[r2SCAN] MoPt2-type WPt2: heat of formation = -0.35 eV atom⁻¹
[Boltzmann equation in r²SCAN] Zn3BeO4 (space group I-42m): proportion of κL due to wave-like phonon tunnelling at room temperature (Boltzmann equation, r2SCAN) = 0.89 %, anisotropy factor κ_lat(max)/κ_lat(min) at room temperature from the BTE with the r2SCAN meta-GGA = 1.10, r2SCAN BTE phonon thermal conductivity κph in the direction of poorest heat conduction at room temperature = 21.62 W/mK, r2SCAN BTE mode-averaged phonon linewidth normalized by frequency at room temperature = 0.90 %, avg. lattice thermal conductivity (LTC) at room temperature with the r2SCAN meta-GGA = 22.99 W/mK
[r2SCAN] LaGe (space group Pnma) (remark: the magnetic order is undecided): net magnetic moment μ = 0.00 μB per atom
[r2SCAN] Y2CuS (space group Cmcm): volumetric mass density = 5.27 g/cm^3, energy relative to competing phases = -13 meV atom⁻¹, atomization energy per atom = 5.05 eV atom⁻¹, total density of states (TDOS) at EF = 0.50 per eV per atom
[r²SCAN, with independent particles] MoMn2B4 (space group Immm, orthorhombic): thin-film extinction coefficient (k) at λ = 193 nm = 2.17, refractive index n of the film at 193 nm = 2.25
[r²SCAN+U] CaCr3(P2O7)2 (space group P2_1/c, monoclinic): volumetric mass density = 3.49 g/cm^3, energy relative to competing phases = 59 meV atom⁻¹
[r2SCAN] NiSi3P4 (space group I-42m, tetragonal): mean atomic volume = 17.3 Å3/atom; vs experiment: volume = 17.22 Å³/atom (diffraction)
[r2SCAN] AlGeTe3 (space group R-3, rhombohedral): optical dielectric constant = 10.76
[r2SCAN] Ti3VMo (space group P2_1/m, monoclinic), (112) slab: surface energy σ = 2.16 J/m^2
[r2SCAN] MnCo3Ga4 (space group P4/mmm): net magnetic moment μ = 0.27 μB per atom
[rev-vdW-DF2] Cs2ZrCl4F2 (space group C2/m): mean atomic volume = 29.3 Å3/atom
[r²SCAN+U] trivanadium heptoxide (space group C2/c, monoclinic), gap: own, wavelength: 589, thickness: 200: calculated absorption onset offset E_onset − Eg = 0.69 eV, calculated Kane energy at the minimum direct band gap = 0.00 eV, index of refraction at 589 nm = 2.63, birefringence (λ = 589 nm) = 0.141
[strained cells' stresses (r²SCAN+rVV10)] Rb3Ag3P2 (space group R-3m, rhombohedral): longitudinal modulus CL as entered in AMSET = 44 GPa
[r²SCAN+rVV10] TlTeS (space group P1, triclinic), (001) slab: surface energy σ = 0.28 J/m^2
[HSE06] NdIn3(BO3)4 (space group R32, rhombohedral) (remark: 4f levels left out): calculated energy band gap = 5.24 eV
[r²SCAN+rVV10] TlIn3Se4 (space group I422, tetragonal), (100) slab: surface energy σ = 0.32 J/m^2